Calculated properties

At the PBE+D3(BJ) level, Se substituting for I (site 1 of 2) in β-BiI (C2/m) (1 in 12) (remark: doubtful) shows a substitutional energy of 0.97 eV.
According to MACE-MPA-0 (machine-learned potential), In5GaSb2As4 (Pm) has a bulk modulus of 47 GPa.
In the lab, BN (P-6m2) shows an optical gap of 6.1 eV (film, 1 layer, 10 K, deep-UV reflectance and photoluminescence). According to PBE0@PBE, an isolated sheet of BN (P-6m2) (4-layer stack) has a calculated bandgap energy of 6.42 eV.
According to AM05, a neutral Nb-site vacancy in Nb2CAs MAX phase (supercell size: 32 atoms) has a mean density of states in a window of roughly ±0.4 eV centred on EF of 0.297 states/eV per atom.